Computed values

Within r2SCAN, PaIr₃B₂ (space group P6/mmm) (remark: the magnetic order is undecided) is found to have a magnetic moment per atom of 0.1 Bohr magnetons per atom.
Within r2SCAN, NaBaO (space group P4/nmm) is found to have a theoretical energy band gap of 0.0 eV.
Within r2SCAN, tetrahedral LiFeO₂ is found to have a theoretical energy band gap of 2.6 eV.
Rb₂W₃Mo₃S₆ (space group P-6) was studied in r2SCAN+rVV10, where its compression modulus equals 43 GPa.
Within PBE, Nb₉Ru₄Os₃ (space group Pm-3m) is found to have a heat of formation of -0.2 eV/atom.
Within r2SCAN+rVV10, Sr₅Pb₂S₂I₁₀ (space group P3m1) is found to have a heat of formation of -1.6 eV/atom.
Li2CaPb (space group Fm-3m) was studied in PBE, where its crystallographic density Dx equals 4.96 g cm⁻³, its energy relative to the most stable decomposition products equals -34 meV per atom, its energy of cohesion equals 2.44 eV/atom and its density of states at the Fermi level equals 0.06 per eV per atom.
AlNbO4 (space group Cmcm) was studied in r2SCAN+rVV10, where its average volume per atom equals 12 Å³ per atom.
Within r2SCAN, UTaO₅ (space group Pma2) is found to have a theoretical lowest direct bandgap of 1.12 eV.
Sr₂(SO₄)F₂ (space group C2) was studied in r2SCAN, where its average volume per atom equals 15 Å³ per atom.
Within r2SCAN+rVV10 with independent particles and HSE06's gap, at long wavelengths, Ca₃AlSb₃ (space group Cmce) (gap: HSE06, wavelength: 589, thickness: 500) is found to have a zero-frequency IPA refractive index n(0) of 3.16 and a long-wavelength birefringence in the independent-particle approximation of 0.090.
Within r2SCAN+rVV10, Tl₂ReCl₆ (space group Fm-3m) is found to have a spin polarisation of the current along its most favourable direction of 0.0 %, a maximum altermagnetic spin splitting of 0.00 eV and an avg. altermagnetic splitting ΔE_avg of 0.000 eV.
GdHfB8 (space group Cmmm) was studied in r2SCAN, where its maximum local magnetic moment equals 6.94 μB, its magnetic polarization J equals 0.00 T, its magnitude of the spin polarization at the Fermi level equals 0.0 % and its min(E_non-FM) − EFM equals -6 meV per magnetic atom.
Rb₂Hg₃S₄ (space group Ibam) was studied in r2SCAN+rVV10, where its magnetic moment per atom equals 0.0 Bohr magnetons per atom.
Within a Pourbaix diagram (r2SCAN, with tabulated energies of ions and oxides), K₄CuNiS₄ (space group P-1) (pH: 7) is found to have a thermodynamic driving force for aqueous decomposition at pH 7 and a potential of 1.23 V of 3.61 eV/atom, an atomic fraction lost to dissolution or gas evolution at pH 7 and 1.23 V (excluding O and H) of 90 % and a volume ratio of oxygen-containing solid products to the parent phase at pH 7 and 1.23 V of 0.1.
Hf2Ni21B6 (space group Fm-3m) was studied in r2SCAN, where its crystallographic density Dx equals 9.55 g cm⁻³, its energy relative to the most stable decomposition products equals -14 meV per atom, its energy of cohesion equals 5.47 eV/atom and its density of states at the Fermi level equals 0.66 per eV per atom.
SrZn₂OS₂ (space group Imm2) was studied in HSE06, where its average volume per atom equals 20 Å³ per atom.
Within RPBE, the MoB (001) surface (space group I4₁/amd) is found to have an adsorption energy of atomic oxygen at the GGA-RPBE level of -0.29 eV.
Within r2SCAN+rVV10, Tl₂BaCl₄ (space group P4/mmm) is found to have an energy relative to the most stable decomposition products of 57 meV per atom.
Rb3LiBe4As4 (space group Cm) was studied in r2SCAN+rVV10, where its crystallographic density Dx equals 3.30 g cm⁻³, its energy relative to the most stable decomposition products equals 53 meV per atom and its energy of cohesion equals 3.17 eV/atom.
Ta₂OsAl (space group F-43m) (no spin) was studied in r2SCAN, where its average volume per atom equals 16 Å³ per atom.
NaBa2BiH2 (space group Pnma) was studied in DD-r2SCANH with spin-orbit coupling, where its theoretical energy band gap equals 1.8 eV.
Within r2SCAN+rVV10, CsNO2 (space group P3121) is found to have a compression modulus of 19 GPa.
NbOsB (space group Pmma) was studied in r2SCAN, where its average volume per atom equals 12 Å³ per atom.
Within PBE, Ca₂MnNbO₆ (space group P2₁/c) is found to have an average volume per atom of 12 Å³ per atom.
LiTl2AgTe4 (space group I-42m) was studied in HSEsol, where its magnetic moment per atom equals 0.0 Bohr magnetons per atom.
FeCoSi (space group P3m1) was studied in r2SCAN, where its maximum local magnetic moment equals 2.88 μB, its magnetic polarization J equals 1.09 T, its magnitude of the spin polarization at the Fermi level equals 100 % and its min(E_non-FM) − EFM equals 563 meV per magnetic atom.
Within r2SCAN+rVV10, CsBaBi (space group P6₃/mmc) is found to have a G of 16 GPa and a Young's modulus of 38 GPa.
Within r2SCAN+U, OsVF₈ (space group P-1) is found to have a heat of formation of -2.4 eV/atom.
TaMnB (space group P-62m) was studied in r2SCAN, where its average volume per atom equals 11 Å³ per atom.
Within HSE06, KHg₂InO₄ (space group P2/m) is found to have a theoretical energy band gap of 2.5 eV.
mullite-type PrMn₂O₅ was studied in r2SCAN+U, where its heat of formation equals -2.6 eV/atom.